Computed values

monoclinic ordered In₀.₅Ga₀.₂₅Al₀.₂₅As₀.₇₅P₀.₂₅ (Cm) / LDA / calculated band gap: 0.34 eV
2H-MoTe2 (P63/mmc), sheet, 2 layers / HSE06@PBE / E_vac − E_VBM: 4.85 eV; vs expt.: MoTe2 (P63/mmc): ionisation energy 4.9 eV ((0001) face, photoemission)
monoclinic LaScTa₂O₈ (C2) / LDA / electron effective mass m*: 1.41 m₀
monoclinic yttrium tantalate(100) surface (P2₁), 15.3 Å film / HSE06@PBE / electron affinity χ: 3.23 eV
Ba3In2O5F2 (I4/mmm), Cd substituting for In, 1 in 4 / r²SCAN (remark: doubtful) / net magnetic moment of the simulation cell (spin only): 0.250 μB / maximum local spin moment: 0.041 μB
orthorhombic ordered Ta₀.₅Nb₀.₅P(100) surface (Imm2), 6.7 Å film / PET-OMat-S (machine-learned potential) / E_surf: 2.54 J m-2
monoclinic ordered W₀.₅Mo₀.₅S₂ (Cm), two-dimensional (2D) nanosheet, 1 layer / vdW-DF-cx / calculated band gap: 1.84 eV; vs expt.: W0.5Mo0.5S2 (alloy, P63/mmc): band gap 2.2 eV (1 layer, 300 K, scanning tunnelling spectroscopy)
PdNi (Pmmn), (001) surface, 21.6 Å film / vdW-DF-cx / WF: 4.59 eV
Ta2NbWO8 (P-1) / r²SCAN / calculated band gap: 0.00 eV
cubic ordered Mo₀.₂₅W₀.₇₅O₃ (Im-3m) / PBEsol (remark: doubtful: it includes the strain energy of another functional's geometry) / excess enthalpy over a mechanical mixture of Pm-3m WO₃ and Pm-3m MoO₃: 1.998 meV atom⁻¹
Bi₆Se₂STe₆, two-dimensional (2D) nanosheet / PBE / E_vac − E_VBM: 4.69 eV
rhombohedral ordered Mg₀.₅Zn₀.₅SiO₃ (R3) / PBE / calculated band gap: 4.35 eV